| Formula | Symmetry | System | Method | Remark | Result | experiment |
|---|---|---|---|---|---|---|
| alpha-PbO2-type GeO2 | Pbcn | - | rev-vdW-DF2 | - | calculated band gap 1.21 eV | GeO2 (rutile, P42/mnm): band gap 4.6 eV (single crystal, spectroscopic ellipsometry) |
| hexagonal ZnCaOS | #186 | +0.75% uniaxial deformation along [11-20] | r2SCAN | - | calculated band gap 3.36 eV | ZnCaOS (P63mc): optical gap 4.5 eV (the peak of the host exciton's band, not its onset, at 10 K, by luminescence excitation spectroscopy, on a powder) |
| WMo2S2Se4 | Cm | +1.2% uniaxial strain along [010] | rVV10 | - | volume 20.5 Å³/atom | - |
| tetragonal LuTeCl | #129 | lattice fixed to that of CeTeCl | r2SCAN | without LO-TO splitting | top optical phonon 232 cm-1 | - |
| tetragonal GaPt<sub>5</sub>P | #123 | - | SCAN | - | volume 14.6 Å³/atom | - |
| monoclinic Zn<sub>2</sub>HgCdSe<sub>4</sub> | #8 | - | B1WC | - | calculated smallest direct gap 1.207 eV | - |
| hexagonal MoN<sub>2</sub> | #194 | - | PBEsol | - | lowest optical phonon at the zone centre (negative if imaginary) 161.8 cm⁻¹; mean lattice thermal conductivity at 300 K 126.6 W/(m K); lattice thermal conductivity across the c axis at 300 K 119.7 W/(m K); lattice thermal conductivity along the c axis at 300 K 140.2 W/(m K); mean lattice thermal conductivity at 300 K with a single isotope of each element 178.3 W/(m K) | - |
| rhombohedral AlInPdBa | #160 | - | HSEsol+SOC | - | calculated band gap 0.00 eV | - |
| orthorhombic SnPb<sub>3</sub>S<sub>4</sub> | #38 | (001) plane strained biaxially by +0.8% | rVV10 | without LO-TO splitting | top optical phonon 237 cm-1 | - |
| cubic Mg<sub>3</sub>PCl<sub>3</sub> | #221 | - | LDA | - | mean electron mass 0.34 m_e | - |
| monoclinic Fe<sub>2</sub>Sb<sub>2</sub>O<sub>7</sub> | #12 | lattice fixed to that of Fe<sub>2</sub>As<sub>2</sub>O<sub>7</sub> | rev-vdW-DF2 | - | density of states within about 0.4 eV of the Fermi level 0.531 states/eV per atom; spin polarisation near the Fermi level -88.79 %; largest spin moment on one atom 3.614 μB | - |
| rhombohedral TaHf<sub>2</sub>CN | #160 | lattice fixed to that of Hf<sub>2</sub>ZrCN | SCAN+rVV10 | - | density of states within about 0.2 eV of the Fermi level 0.226 states/eV per atom | - |